First-principles data

Q: What does r²SCAN give for HgCu4 in I4/m (-2% uniaxial strain along [110])?
A: The lowest zone-center optical phonon frequency (negative if imaginary) is 103.7 cm-1.

Task: estimate the r²SCAN result for C<sub>4</sub>Nb<sub>2</sub>TaV in #156.
Answer: calculated bandgap energy 0.00 eV

Q: What does vdW-DF-C09 give for 1T-TaTe2 in P-3m1?
A: The volume is 26.4 Å^3/atom.
Measurements on TaTe2 (C2/m) find a volume of 26.32 Å³/atom (diffraction).

Q: What does optB88-vdW give for O<sub>4</sub>S<sub>3</sub>Sc<sub>4</sub> in #38?
A: The hole conductivity effective mass (directional harmonic mean) is 0.693 m_0.

Q: What does BLYP+D3(BJ) give for CaGaH<sub>5</sub> in #4 (+2% (001) biaxial strain)?
A: The E<sub>strain</sub> is 2.126 meV per atom and the ⟨σ<sub>∥</sub>⟩ (tension positive) is 1.622 GPa.

Q: What does SOGGA give for BiFTe in #186?
A: The calculated bandgap energy is 1.17 eV.

Task: estimate the r2SCAN+D3(BJ) result for ordered W<sub>0.75</sub>Mo<sub>0.25</sub>S<sub>0.75</sub>Se<sub>1.25</sub> in #156 (P = 3 GPa).
Answer: volume 18.5 Å^3/atom

Q: What does GFN1-xTB (tight binding) give for NTi in #189?
A: The volume is 9.8 Å^3/atom.
Measurements on NTi (Fm-3m) find a volume of 9.49 Å³/atom (diffraction).